hafnium manganese selenide (Hf2MnSe4) (No. 12) by SevenNet-l3i5 (machine-learned potential) => average volume per atom 21.6 Å3/atom
Au3Cu intermetallic (No. 59), -1.6% biaxial strain in the (001) plane by SevenNet-l3i5 (machine-learned potential) => average volume per atom 16.6 Å3/atom; vs experiment: unstrained Au3Cu (Pm-3m): volume = 15.76 Å³/atom (diffraction)
Ta2Ni3 intermetallic (No. 129), +1% biaxial strain in the (001) plane, other dimensions held by EAM (force field) (remark: doubtful: it relaxed to a cell whose proportions differ from the given one's by over 8%) => elastic strain energy 2.212 meV atom⁻¹, mean biaxial stress (tension positive) 2.632 GPa
YRu3AlSn (P63/mmc), +3.6% biaxial strain in the (0001) plane, other dimensions held by HSE06 hybrid DFT => theoretical band gap Eg 0.00 eV
Zr4O2SbS (No. 187) by TM => average volume per atom 16.0 Å3/atom
Fe4As3PSe4 (P-1), P-1 order with 40% unlike pairs by HSE06 hybrid DFT => energy per atom referenced to the P1-ordered phase with 50% unlike pairs -0.678 meV atom⁻¹
Mn2Fe3Pt3 (R-3m) by PET-OMat-S (machine-learned potential) (remark: not the ground state) => E_form -0.05 eV per atom
Cu2Sn2PBi3 (No. 5) by DFT (PBEsol) => average volume per atom 28.1 Å3/atom
MnFeCo6 intermetallic (No. 65) by PET-OMat-S (machine-learned potential) (remark: without LO-TO splitting) => ω_max(Γ) 292 1/cm
Pd3Sn4 intermetallic (No. 166) by DFT (PBEsol) => E_form -0.49 eV per atom
Ru3Ni2Cu intermetallic (No. 99), -1.5% biaxial strain in the (001) plane by r2SCAN meta-GGA => strain perpendicular to the (001) plane 2.106 %
C5OsSe5 (No. 15) by r2SCAN meta-GGA => CBM effective mass 1.89 m_0